According to DFT-r2SCAN, rhombohedral PbSnSeTe(11-20) surface (No. 160) (4.4 Å thick film) has an ionization potential of 4.8 eV.
At the DFT-r2SCAN level, orthorhombic TiB(001) surface (No. 62) (6.8 Å thick film) shows a density of states within about 0.2 eV of the Fermi level of 0.684 states/eV per atom.
According to DFT-PBEsol, the (010) surface of Ti2SO (Imm2) (12.2 Å film) has a work function of 3.6 eV.
At the PBE+D3(BJ) level, a sheet of stibnite Sb2S3 (Pnma) (2 layers) shows a cleavage energy of 0.6 J/m².
At the MEAM (force field) level, hcp Y (No. 194) shows a volume of 33 Å³ per atom. In experiments on it, the volume is 33.18 Å³/atom (diffraction).
At the SevenNet-0 (machine-learned potential) level, neutral antisite Ta on the W sublattice (Ta_W) in hexagonal Ta2WMoN4 (No. 187) (32-site supercell, all Δμ = 0 relative to the elemental phases) shows a formation energy of -1.5 eV.
According to PET-OMat-S (machine-learned potential), monoclinic In3Al3P2Sb4 (No. 8) has a shear modulus (Hill average) of 22.89 GPa, a Young's modulus (Hill average) of 59.02 GPa and a highest zone-centre vibration of the computed cell of 333.3 cm⁻¹.
According to DFT-PBEsol, tetragonal Si5C2Ge3(100) surface (No. 119) (5.4 Å thick film) has a density of states within about 0.2 eV of the Fermi level of 0.490 states/eV per atom.
According to PBE0, Ag at the Mg position (Ag_Mg) in tetragonal MgLu2S4 (No. 141) (1 in every 4 substituted) (remark: doubtful) has a net spin moment of the cell of 0.000 μB and a largest spin moment on one atom of 0.000 μB.
At the DFT-PBEsol level, trigonal HfZrTiN3 (No. 156) (remark: without LO-TO splitting) shows a highest zone-center phonon frequency of 559 cm⁻¹.
According to MACE-MPA-0+D3(BJ) (machine-learned potential), a neutral In vacancy (V_In) (site 2 of 2) in monoclinic In2GaAl3N6 (No. 8) (36-site supercell, all Δμ = 0 relative to the elemental phases) has a formation energy of 5.5 eV.
According to DFT-PBE, Fe at the Ti position (Fe_Ti) in A-site-ordered perovskite CaCu3Ti4O12 (doped with 12.5% iron) (remark: doubtful) has a net spin moment of the cell of 5.926 μB and a largest spin moment on one atom of 1.387 μB.
According to DFT (LDA), Se at the Br position (Se_Br) in antifluorite K2OsBr6 (1 in every 24 substituted) (remark: doubtful: the result may have an error that comes from the set-up or the analysis) has a density of states within about 0.4 eV of the Fermi level of 0.524 states/eV per atom.
According to DFT-r2SCAN, neutral antisite Hg on the Zn sublattice (Hg_Zn) in trigonal Hg3Zn3Se3Te2S (No. 157) (36-site supercell, all Δμ = 0 relative to the elemental phases) has a formation energy of 1.0 eV.
At the r2SCAN+D3(BJ) level, neutral antisite S on the Se sublattice (S_Se) (site 4 of 6) in trigonal Ga4Se3S (No. 156) (supercell of 48 atoms) shows a mean outward shift of the defect site's first shell of neighbours of -0.048 Å and a largest shift of a host atom of 0.049 Å.
According to DFT (LDA), a two-dimensional (2D) nanosheet of rhombohedral InGaS2 (No. 160) (3-layer-thick film) has a hole mass (harmonic mean over directions) of 2.731 m_e.
At the DFT-PBE level, monoclinic Sc2TiSiO7(010) surface (No. 8) (4.3 Å thick film) shows an electron affinity of 2.2 eV.
According to DFT-PBE, monoclinic HfZr2N3(100) surface (No. 12) (6.9 Å thick film) has a surface energy of 1.4 J/m².
At the DFT-PBE level, cubic FeIrAl2 (No. 225) (remark: doubtful) shows a density of states within about 0.4 eV of the Fermi level of 0.613 states/eV per atom and a spin polarisation near the Fermi level of -31.62 %.
According to PET-MAD-S 1.6 (machine-learned potential), trigonal AgCuAl (No. 156) has a formation energy of 0.0 eV per atom.
At the DFT-PBEsol level, Mg at the Li position (Mg_Li) (next to 2 Br and 4 Cl) in tetragonal Li2ClBr (No. 123) (1 in every 16 substituted) shows a theoretical widest gap near the Fermi level of 4.145 eV and a theoretical gap between filled and empty levels of 0.000 eV.
According to DFT (LDA), rhombohedral NiFe(10-10) surface (No. 166) (5.7 Å thick film) has a work function of 4.7 eV.
According to DFT-PBEsol, the (11-20) surface of EuGe2-type CaSi2 (P-3m1) (9.7 Å film) has a mean distance to the nearest neighbour of 2.609 Å, a distance between the film's outermost nuclei of 8.181 Å and a shortest distance between two atoms of 2.351 Å.
At the DFT (LDA) level, orthorhombic HfTiGe2Si2 (No. 22) (remark: doubtful: it includes the strain energy of another functional's geometry) shows a formation energy of -0.5 eV per atom.
According to PET-MAD-S 1.6 (machine-learned potential), Ta at the W position (Ta_W) in tetragonal WReO6 (No. 123) (1 in every 4 substituted) has a substitution energy of -1.8 eV.
At the DFT-r2SCAN level, the (11-20) surface of Ga2Al3As5 (Cm) (4.0 Å film) shows a mean distance to the nearest neighbour of 2.386 Å, a distance between the film's outermost nuclei of 2.467 Å and a shortest distance between two atoms of 2.383 Å.
According to DFT-PBE, a neutral O vacancy (6-fold site) in Ba2PbTiO6 (P4mm) (40-atom cell, from the pure elements) has a formation energy of 1.8 eV.
At the DFT-PBEsol level, the (100) surface of WCrSi4 (C2/m) (15.3 Å film) (remark: doubtful) shows a surface energy of 2.7 J/m².
According to HSE06@PBE, a two-dimensional (2D) nanosheet of rhombohedral BiSbSe2Te (No. 160) (2-layer-thick film) has a theoretical band gap of 0.9 eV. As measured, bulk BiSbSe2Te (phase not stated) has a band gap of 0.3 eV (single crystal, approximate, bulk gap of topological insulator).
At the DFT-PBE level, a neutral Te vacancy (V_Te) (4-fold site) in monoclinic TiZnTe4 (No. 10) (supercell of 24 atoms) shows a density of states within about 0.4 eV of the Fermi level of 0.489 states/eV per atom.
According to LDA+U, a sheet of VBr3 (R-3) (2 layers) has a largest spin moment on one atom of 2.047 μB.
At the DFT-r2SCAN level, a (001)-oriented surface of trogtalite (CoSe2) (5.8 Å thick film) shows a net magnetic moment of 0.3 μB per atom.